Computed values

Q: What does HSE06@PBE give for a nanosheet of PbSnCl4?
A: The EA is 4.10 eV.

Task: estimate the HSE06@PBE result for monoclinic ordered W0.75Mo0.25SSe (space group Cm).
Answer: calculated band-gap energy 1.22 eV

Task: estimate the GFN1-xTB (tight binding) result for Pb5SeTe4 (space group R-3m) (-1.5% uniaxial strain along [11-20]).
Answer: average volume per atom 29.2 Å³/atom

Q: What does revPBE give for L10 PtZn?
A: The DOS within ~0.2 eV of E_F is 0.222 states/eV per atom and the ⟨v_F⟩ is 11.10 10⁵ m/s.

Task: estimate the GGA-PBE result for Hf3Zr2N5 (space group C2/m) (+3% biaxial strain in the (001) plane).
Answer: DOS within ~0.2 eV of E_F 0.336 states/eV per atom, E(ε) − E(0) 31.80 meV atom⁻¹ and average in-plane stress (σ_xx + σ_yy)/2 (tensile > 0) 13.90 GPa

Q: What does GGA-PBE give for hexagonal ordered Na0.5Li0.5Te (space group P63/mmc) (at p = 1.5 GPa)?
A: The average volume per atom is 28.0 Å³/atom.

Task: estimate the SevenNet-l3i5+D3(BJ) (machine-learned potential) result for orthorhombic antimony telluride (space group Pnma).
Answer: bulk modulus B_0 30 GPa
In experiments on Sb2Te3 (alpha, rhombohedral, R-3m), the bulk modulus is 36.1 GPa (powder, equation of state from earlier experiments).

Q: What does GGA-PBEsol give for a nanosheet of germanium monosulfide (at the lattice parameters of GeSe)?
A: The mean distance to the closest neighbouring atom is 2.358 angstrom, the thickness t measured between outermost atomic centres is 2.387 angstrom and the avg. NN distance at the S site (3 neighbors) is 2.493 angstrom.

Task: estimate the GGA-PBEsol result for monoclinic ordered Mg5Al1.5In0.5 (space group Cm).
Answer: DOS within ~0.4 eV of E_F 0.380 states/eV per atom

Q: What does r²SCAN give for a nanosheet of InSbSeTe2 (+6% in-plane biaxial strain)?
A: The lowest q = 0 optical phonon frequency ν_opt (minus sign if imaginary) is -50.24 cm-1.

Q: What does GGA-PBE give for rhombohedral LiBiO2 (space group R-3m)?
A: The formation enthalpy is -1.27 eV atom⁻¹.

Task: estimate the MACE-MPA-0 (machine-learned potential) result for trigonal Ga2AlN2Sb (space group P3m1) (remark: without LO-TO splitting).
Answer: highest optical phonon frequency at Γ 582 cm-1

Q: What does r²SCAN give for trigonal NiAuSn2 (space group P-3m1) (at the lattice parameters of PtAuSn2)?
A: The DOS within ~0.2 eV of E_F is 0.469 states/eV per atom and the ⟨v_F⟩ is 7.154 10⁵ m/s.

Task: estimate the GFN1-xTB (tight binding) result for willemite-II silicon nitride (space group I-43d) (ε_[001] = +0.8%, uniaxial).
Answer: electron effective mass 0.76 m0
Experiment gives Si3N4 (amorphous) an electron mass of 0.5 m_e (film, approximate value).

Q: What does PBE+D3(BJ) give for monoclinic NbWSe4 (space group C2/m)?
A: The shortest Se–neighbor distance in the first coordination shell is 2.535 angstrom and the largest Se–ligand distance in the first coordination shell is 2.596 angstrom.

Task: estimate the revTPSS result for tetragonal HfWO5 (space group I4mm) (at the lattice parameters of VWO5).
Answer: calculated smallest valence-to-conduction band gap at the same k-point 1.754 eV

Task: estimate the vdW-DF-cx result for hexagonal FeTaSe4 (space group P-6m2) (treated as non-magnetic) (remark: doubtful: it includes the strain energy of another functional's geometry).
Answer: energy difference E − E(FM start) 127.2 meV per Fe atom

Q: What does LDA give for cubic NiSiAs (space group F-43m)?
A: The calculated band-gap energy is 0.00 eV.

Q: What does CHGNet 0.3.0 (machine-learned potential) give for tetragonal silver indium molybdate (space group I-4) (at p = 5 GPa)?
A: The average volume per atom is 12.3 Å³/atom.

Q: What does MACE-MPA-0 (machine-learned potential) give for MoAs (space group I41md)?
A: The average volume per atom is 15.9 Å³/atom.

Task: estimate the PBE+D3(BJ) result for WSSe (space group P-6m2) (-2.4% biaxial strain in the (0001) plane, other dimensions held).
Answer: lowest q = 0 optical phonon frequency ν_opt (minus sign if imaginary) 22.06 cm-1

Task: estimate the GGA-PBEsol result for tetragonal Ag2CuSn (space group I-4m2) (remark: doubtful).
Answer: ⟨v_F⟩ 9.214 10⁵ m/s

Task: estimate the revTPSS result for rhombohedral scandium aluminate (space group R32).
Answer: electron effective mass 1.74 m0

Q: What does r2SCAN+rVV10 give for hexagonal W3NbS8 (space group P-6m2) (+1.5% biaxial strain parallel to (0001))?
A: The calculated band-gap energy is 0.00 eV.